Calculated properties

Calculations on triclinic Ba3Sn2O5(OH)4 (No. 2) with r2SCAN+rVV10 yield a cell volume per atom of 12.0 Å^3/atom.

With DFT (PBE), we obtain for monoclinic KH2F2(BF4) (No. 5) a cell volume per atom of 15.3 Å^3/atom.

With r2SCAN+rVV10, we obtain for RbAcS2 (R-3m) a cell volume per atom of 32.5 Å^3/atom.

With r2SCAN meta-GGA, we obtain for orthorhombic MgCuGa (No. 63) a cell volume per atom of 15.3 Å^3/atom.

With r2SCAN+rVV10, we obtain for triclinic Cs4FeO3 (No. 2) a cell volume per atom of 25.8 Å^3/atom.

Calculations on Cs2KSb (F-43m) with r2SCAN meta-GGA yield a cell volume per atom of 44.9 Å^3/atom.

Calculations on rhombohedral Ca2Mn2(CN2)N2 (No. 166) with r2SCAN+rVV10 yield a cell volume per atom of 13.2 Å^3/atom.

Calculations on zircon-type calcium chromate with r2SCAN meta-GGA yield a cell volume per atom of 13.6 Å^3/atom. Experimentally, it has a volume of 13.89 Å³/atom (diffraction).

With r2SCAN meta-GGA, we obtain for triclinic Ni4BeAl2Si (No. 1) (without spin polarization) a cell volume per atom of 11.0 Å^3/atom.

With r2SCAN meta-GGA, we obtain for tetragonal KMgSb (No. 129) a cell volume per atom of 31.9 Å^3/atom. Measurements on it find a volume of 31.65 Å³/atom (diffraction).

Calculations on tetragonal Pu3Ru2Ag (No. 123) with DFT (PBE) yield a cell volume per atom of 21.0 Å^3/atom.

With r2SCAN meta-GGA, we obtain for rhombohedral CaHfN2 (No. 166) a cell volume per atom of 13.0 Å^3/atom.